{"formula": "YNiHgSn2", "sg": "No. 119", "xc": "DFT-LDA", "mean atomic volume [Å3/atom]": 21}
{"formula": "Cu2As", "sg": "No. 225", "xc": "HSE12", "mean atomic volume [Å3/atom]": 15, "experiment": "Cu2As (P4/nmm): volume 14.21 Å³/atom (diffraction)"}
{"formula": "Cd2PtAg", "sg": "No. 47", "xc": "GGA-PBEsol", "mean atomic volume [Å3/atom]": 17}
{"formula": "Au2HgPbTe4", "sg": "I-42m", "xc": "HSE06 hybrid DFT", "mean atomic volume [Å3/atom]": 34}
{"formula": "LiLuC2O6", "sg": "No. 148", "case": "+0.8% uniaxial strain parallel to [0001]", "xc": "r2SCAN meta-GGA", "mean atomic volume [Å3/atom]": 10}
{"formula": "LuWF6", "sg": "No. 225", "xc": "HSE06 hybrid DFT", "mean atomic volume [Å3/atom]": 18}
{"formula": "CdHgZnSe3", "sg": "No. 44", "xc": "r2SCAN meta-GGA", "mean atomic volume [Å3/atom]": 27}
{"formula": "YTlSe2", "sg": "No. 166", "xc": "r2SCAN meta-GGA", "mean atomic volume [Å3/atom]": 29}
{"formula": "Zr4Ta4Ag3Au", "sg": "I4mm", "xc": "EAM (force field)", "remark": "doubtful: it relaxed to a cell whose proportions differ from the given one's by over 8%", "mean atomic volume [Å3/atom]": 20}
{"formula": "RuPdZnGa", "sg": "F-43m", "xc": "mBEEF", "mean atomic volume [Å3/atom]": 13}
{"formula": "MgCdSeTe", "sg": "No. 9", "xc": "r²SCAN+D4", "mean atomic volume [Å3/atom]": 30}
{"formula": "CdZnSnSe4", "sg": "No. 82", "xc": "r2SCAN meta-GGA", "mean atomic volume [Å3/atom]": 27}
{"formula": "In3Ga2As5", "sg": "No. 160", "xc": "r2SCAN meta-GGA", "mean atomic volume [Å3/atom]": 26}
{"formula": "MgCuIn", "sg": "No. 216", "xc": "r2SCAN meta-GGA", "mean atomic volume [Å3/atom]": 20}
{"formula": "Rh4Sn3Pb5", "sg": "No. 215", "xc": "GGA-PBEsol", "mean atomic volume [Å3/atom]": 23}
{"formula": "YSc3", "sg": "P63/mmc", "xc": "HISS", "mean atomic volume [Å3/atom]": 28}
{"formula": "CaPdAl6", "sg": "No. 123", "xc": "GGA-PBEsol", "mean atomic volume [Å3/atom]": 19}
{"formula": "PdSbAs", "sg": "No. 31", "case": "(001)-plane biaxial strain: +0.8%", "xc": "DFT-LDA", "mean atomic volume [Å3/atom]": 21}
{"formula": "Mg2Zn4Se4STe", "sg": "No. 1", "xc": "r2SCAN meta-GGA", "mean atomic volume [Å3/atom]": 24}
{"formula": "ScNiCuZn", "sg": "No. 216", "xc": "PET-OMat-S (machine-learned potential)", "mean atomic volume [Å3/atom]": 14}
{"formula": "HfNb3S6", "sg": "R-3", "xc": "r2SCAN meta-GGA", "mean atomic volume [Å3/atom]": 21}
{"formula": "LaIrZn", "sg": "P-6m2", "case": "+1.6% uniaxial strain along [1-100]", "xc": "PET-MAD-S 1.6 (machine-learned potential)", "mean atomic volume [Å3/atom]": 22}
{"formula": "CsKLi2Te2", "sg": "No. 99", "xc": "r2SCAN meta-GGA", "mean atomic volume [Å3/atom]": 34}
{"formula": "BiSb3STe5", "sg": "Pm", "case": "+2.4% uniaxial strain along [001]", "xc": "SevenNet-0+D3(BJ) (machine-learned potential)", "mean atomic volume [Å3/atom]": 31}
{"formula": "Sr2Ni2Si5Ge", "sg": "No. 38", "xc": "optB88-vdW", "mean atomic volume [Å3/atom]": 18}
{"formula": "NiCN2 (nickel carbodiimide)", "sg": "No. 187", "xc": "optPBE-vdW", "mean atomic volume [Å3/atom]": 10, "experiment": "NiCN2 (P63/mmc): volume 9.98 Å³/atom (293 K, diffraction)"}
{"formula": "Sn3S2Se4", "sg": "No. 8", "case": "(001)-plane biaxial strain: +1.5%", "xc": "PET-OMat-S+D3(BJ) (machine-learned potential)", "mean atomic volume [Å3/atom]": 25}
{"formula": "ε-indium monoselenide", "xc": "r²SCAN+D3(BJ)", "mean atomic volume [Å3/atom]": 30}
{"formula": "InGaNAs", "sg": "No. 156", "xc": "GGA-PBEsol", "mean atomic volume [Å3/atom]": 19}
{"formula": "In2Al2PSb3", "sg": "No. 156", "xc": "SOGGA", "mean atomic volume [Å3/atom]": 29}
{"formula": "TiCuGaAl", "sg": "Pmmm", "xc": "r2SCAN meta-GGA", "mean atomic volume [Å3/atom]": 14}
{"formula": "Pd2InF8", "sg": "No. 12", "case": "+1% uniaxial strain parallel to [010]", "xc": "HSE06 hybrid DFT", "mean atomic volume [Å3/atom]": 14}